Task: estimate the r²SCAN+rVV10 result for Ni1 O4 Pt1 [P-3m1] (4 + 4 superlattice).
Answer: volume 10.6 Å³ per atom

Q: What does PBEsol give for LiPdCu6 [P4/nmm] (2 + 2 superlattice)?
A: The volume is 11.8 Å³ per atom.

Q: What does r²SCAN+D3(BJ) give for As1 Ge1 Se1 [C2/m]?
A: The volume is 24.8 Å³ per atom.
Experiment gives As1 Ge1 Se1 (Pnna) a volume of 24.94 Å³/atom (diffraction).

Task: estimate the HSE06 result for NaCl-type zinc(II) selenide.
Answer: volume 18.9 Å³ per atom
When ZnSe (F-43m) is measured, the volume is 22.76 Å³/atom (diffraction).

Q: What does r2SCAN give for Ge1 Si1 Y1 [P6/mmm] (4 + 4 superlattice)?
A: The volume is 20.4 Å³ per atom.

Q: What does PET-OMat-S (machine-learned potential) give for In1 N1 Y1 [P3m1] (4 + 4 superlattice)?
A: The volume is 19.1 Å³ per atom.

Q: What does HSE06 give for La2 Mg1 Pb1 [Fm-3m]?
A: The volume is 31.3 Å³ per atom.

Q: What does PET-OMat-S (machine-learned potential) give for Cd4 Co1 Cu3 [P4/mmm]?
A: The volume is 16.1 Å³ per atom.

Q: What does PET-MAD-S 1.6 (machine-learned potential) give for Ag1 Cu1 Pd3 Sb1 [Pmmm] (1 + 1 superlattice)?
A: The volume is 15.8 Å³ per atom.

Q: What does PBEsol give for Ag1 Al1 Pd2 [P4/mmm]?
A: The volume is 14.7 Å³ per atom.

Task: estimate the HSE06 result for In4SeS [Amm2].
Answer: volume 26.1 Å³ per atom

Task: estimate the PBEsol result for Au1 Cu1 Ti1 [P6/mmm] (2 + 2 superlattice).
Answer: volume 14.9 Å³ per atom

Q: What does HSE06 give for Co1 Cr3 Nb2 [R-3m] (remark: doubtful: the cells may be in different spin or electronic states, so their differences needn't come from the stated change)?
A: The volume is 13.2 Å³ per atom.

Q: What does PBEsol give for Al1 Re2 V2 W1 [Pm] (2 + 2 superlattice)?
A: The volume is 14.6 Å³ per atom.

Task: estimate the PBEsol result for Cu3 Ir2 Ru3 [P-6m2] (1 + 1 superlattice).
Answer: volume 13.0 Å³ per atom

Task: estimate the PET-OMAD-S (machine-learned potential) result for Ag1 Ti3 [Pm-3n].
Answer: volume 16.3 Å³ per atom
In experiments on Ag1 Ti3 (P4/mmm), the volume is 17.31 Å³/atom (diffraction).

Q: What does HSE06 give for InBiTeSe [P3m1] (3 + 3 superlattice)?
A: The volume is 31.1 Å³ per atom.

Q: What does r2SCAN give for Ga1 Sc1 Ti1 [P4/nmm]?
A: The volume is 19.2 Å³ per atom.

Q: What does MACE-MPA-0 (machine-learned potential) give for In1 Ru1 Sn1 [P4/nbm] (2 + 2 superlattice)?
A: The volume is 20.6 Å³ per atom.

Task: estimate the r2SCAN result for NaSrSb [F-43m].
Answer: volume 37.2 Å³ per atom

Q: What does rev-vdW-DF2 give for α-lead monoxide?
A: The volume is 20.5 Å³ per atom.
As measured, it has a volume of 19.64 Å³/atom (2 K, diffraction).

Task: estimate the PBEsol result for Pd5Sn [Cmmm].
Answer: volume 15.3 Å³ per atom

Q: What does PET-MAD-S 1.6 (machine-learned potential) give for Hf1 Nb1 Si1 [Ima2]?
A: The volume is 17.4 Å³ per atom.

Task: estimate the HSE06 result for Bi1 Na1 Sr1 Zn1 [F-43m].
Answer: volume 30.0 Å³ per atom